DFT results

GGA-PBEsol run on Cu2GaAlSe4 [I-4], +3% uniaxial strain along [100] finished: volume = 22 Å³ per atom
GGA-PBEsol run on FePt2Au [P4/mmm] (remark: not the ground state) finished: volume = 15 Å³ per atom
LDA run on tetragonal Ca2TaSnO6 [P4/mmm], at 5 GPa finished: volume = 12 Å³ per atom
MACE-MPA-0 (machine-learned potential) run on TaCr3VN5 [Cm], +1.2% uniaxial strain along [010] finished: volume = 9 Å³ per atom
rSCAN run on tetragonal ordered Ga0.5Al0.5P [P-4m2] finished: volume = 21 Å³ per atom
GGA-PBE run on Ge3As4 [P-43m] finished: volume = 24 Å³ per atom
r²SCAN run on monoclinic TaVMoO8 [Cm] finished: volume = 13 Å³ per atom
EAM (force field) run on trigonal Al2Cu [P-3m1] (remark: doubtful: it relaxed to a cell whose proportions differ from the given one's by over 8%) finished: volume = 15 Å³ per atom [measured: Al2Cu (I4/mcm): volume 14.96 Å³/atom (diffraction)]
r²SCAN run on AuAg4In3 [P-6m2] finished: volume = 20 Å³ per atom
optB88-vdW run on wurtzite GaN, -1.2% uniaxial strain along [1-100] finished: volume = 12 Å³ per atom [measured: unstrained GaN (P63mc): volume 11.52 Å³/atom (diffraction)]
GGA-PBE run on orthorhombic ordered In0.5Ga0.5P0.5Sb0.5 [Pmm2] finished: volume = 28 Å³ per atom
MACE-MPA-0 (machine-learned potential) run on tetragonal ordered Hf0.25Zr0.25Ti0.5O2 [I-4], +1.2% biaxial strain in the (001) plane finished: volume = 11 Å³ per atom
GGA-PBEsol run on Ga2AlAsSb2 [P3m1], +1% biaxial strain in the (0001) plane finished: volume = 27 Å³ per atom
r²SCAN run on tetragonal LiAlTe2 [I-42d] finished: volume = 30 Å³ per atom
GGA-PBEsol run on TaCo3 [R-3m] finished: volume = 12 Å³ per atom [measured: volume 12.21 Å³/atom (diffraction)]
PET-MAD-S 1.6 (machine-learned potential) run on tetragonal AgZn [P4/mmm] finished: volume = 16 Å³ per atom [measured: AgZn (Pm-3m): volume 15.72 Å³/atom (diffraction)]
GGA-PBEsol run on monoclinic InBN2 [Cm] finished: volume = 11 Å³ per atom
GGA-PBE run on tetragonal Fe2ZrSi2 [I4/mmm], -2.4% biaxial strain in the (001) plane finished: volume = 13 Å³ per atom
GGA-PBE run on monoclinic ordered W0.875Mo0.125 [C2/m] finished: volume = 16 Å³ per atom
RPBE+D3+SOC run on tetragonal ordered InP0.5As0.5 [P-4m2] finished: volume = 28 Å³ per atom
PBE+U run on monoclinic SbCrF7 [P2_1/m] finished: volume = 14 Å³ per atom
GGA-PBE run on tetragonal PbBi [P4/mmm], -2% biaxial strain in the (110) plane finished: volume = 32 Å³ per atom
GGA-PBE run on chlorargyrite (AgCl), at 2 GPa finished: volume = 21 Å³ per atom [measured: AgCl (Fm-3m) at ambient pressure: volume 21.33 Å³/atom (diffraction)]
MACE-MPA-0 (machine-learned potential) run on KNbS3 [R3m] finished: volume = 24 Å³ per atom
LDA run on orthorhombic FeNi2 [Cmmm] finished: volume = 10 Å³ per atom
PET-OMat-S (machine-learned potential) run on orthorhombic GeSiC [Imm2] finished: volume = 14 Å³ per atom
GFN1-xTB (tight binding) run on rutile TiO2 [P4_2/mnm], -3% biaxial strain in the (001) plane finished: volume = 9 Å³ per atom [measured: unstrained TiO2 (P42/mnm): volume 10.39 Å³/atom (300 K, diffraction)]
EAM (force field) run on tetragonal Co2PtCuAl2 [P-4m2] (remark: doubtful: it relaxed to a cell whose proportions differ from the given one's by over 8%) finished: volume = 16 Å³ per atom
GGA-PBE run on monoclinic Ta2NbVO10 [Pm] finished: volume = 14 Å³ per atom
GGA-PBEsol run on monoclinic ordered ScGa0.5Al0.5O3 [Cm] finished: volume = 11 Å³ per atom
r²SCAN run on cubic Y2O3, -1.2% biaxial strain in the (001) plane finished: volume = 15 Å³ per atom [measured: unstrained Y2O3 (Ia-3): volume 14.87 Å³/atom (diffraction)]
PBE+D3(BJ) run on W3MoSe8 [P-6m2], at 2 GPa finished: volume = 19 Å³ per atom